Simulation summary

- C2H2N6O4 [P21/c], at 2 GPa: r2SCAN+D3(BJ) longest C–neighbour distance in the first coordination sphere 1.436 angstrom, change in cell volume -9.060 %
- W2Co3PtNi2 [Pmm2], +1.5% uniaxial strain along [001], other dimensions held: DFT-HSE06 computed band gap 0.00 eV
- high-temperature La$_2$WO$_6$, -0.75% biaxial strain in the (001) plane: DFT-PBEsol electron effective mass m* 1.40 m_0
- In$_5$Al$_2$N$_3$P$_4$ [#160]: PET-OMAD-S (machine-learned potential) formation energy from the elements -0.12 eV atom⁻¹
- AuPt$_5$ [#12], at 16 GPa: MS1 DOS within ~0.2 eV of E$_F$ 1.312 states/eV per atom
- calcium pentafluoroaluminate (CaAlF$_5$) [#71]: DFT-PBEsol (remark: doubtful) direction-averaged hole mass m$_h$ (harmonic mean) 7.156 m_0
- GaIn$_3$AlN$_5$ [#160]: HISS computed band gap 1.87 eV
- MnFe$_2$PdPt$_2$ [#99]: MACE-MPA-0 (machine-learned potential) (remark: not the ground state; without LO-TO splitting) maximum zone-center phonon frequency (no LO-TO splitting) 232 cm^-1
- Al$_8$N$_4$AsP$_3$ [#8], +2.25% uniaxial strain along [010], other dimensions held: DFT-HSE06 average nearest-neighbor distance ⟨d$_{NN}$⟩ 2.026 angstrom, d$_{min}$(N–first shell) 1.909 angstrom, longest N–neighbour distance in the first coordination sphere 2.058 angstrom
- orthorhombic BaSi2 [Pnma], at 2 GPa: DFT-r2SCAN unit-cell parameter a 8.842 angstrom, unit-cell parameter b 6.648 angstrom, c 11.42 angstrom, volumetric mass density 3.830 g/cm^3, average nearest-neighbor distance ⟨d$_{NN}$⟩ 2.707 angstrom, d$_{min}$(Ba–first shell) 3.344 angstrom [experiment: BaSi2 (Pnma): a = 8.92, b = 6.75, c = 11.57 Å (diffraction, on the paper's own axes); BaSi2 (orthorhombic BaSi2 type, Pnma) at ambient pressure: density = 3.68 g/cm³]
- TaRu8 [I4/mmm], +1% uniaxial strain along [001]: GFN1-xTB (tight binding) ΔE vs. the undeformed cell 1.533 meV/atom, uniaxial stress σ (positive in tension) 2.625 GPa
- Al$_2$B$_6$N$_5$P$_3$ [#156], -1% uniaxial strain along [1-100]: TM power reflection coefficient at 589 nm 22.85 %, refractive index at a wavelength of 589 nm 2.831, absorption index k at 589 nm 0.036, refractive index at a wavelength of 193 nm 3.032, absorption index k at 193 nm 1.533
- Sr$_3$Pb$_3$N$_2$Bi$_2$ [#164], at 3 GPa: DFT-r2SCAN unit-cell parameter a 6.998 angstrom, c 12.40 angstrom, volumetric mass density 8.402 g/cm^3, average nearest-neighbor distance ⟨d$_{NN}$⟩ 2.657 angstrom, d$_{min}$(Sr–first shell) 2.491 angstrom, longest Sr–neighbour distance in the first coordination sphere 2.543 angstrom
- Mg$_3$HgSe$_4$ [#25], on the lattice of Cd3HgSe4: DFT-r2SCAN Debye characteristic temperature from elastic data 221.5 K
- C$_{10}$H$_8$Br$_2$I$_2$N$_2$Pd [#2]: HISS+SOC computed band gap 3.17 eV
- CoAu$_5$In$_2$Bi$_2$ [#156], at 2 GPa: DFT-PBEsol volume 20.8 Å³/atom